DFT results

Ga2BN2Sb (#8) / PET-OMat-S (machine-learned potential) / atomic volume 15.9 Å^3/atom
ScZrRuCo (#216) / HSE06 (remark: doubtful: a missing or small moment may come from starting with too little spin, or none) / atomic volume 16.1 Å^3/atom
CaC2-type barium peroxide, uniaxial strain ε = -1% along [100] / PET-MAD-S 1.6 (machine-learned potential) / atomic volume 16.4 Å^3/atom [experiment: unstrained BaO2 (I4/mmm): volume = 16.33 Å³/atom (diffraction)]
LiSb3O4Cl2 (Amm2) / vdW-DF3-opt2 / atomic volume 16.5 Å^3/atom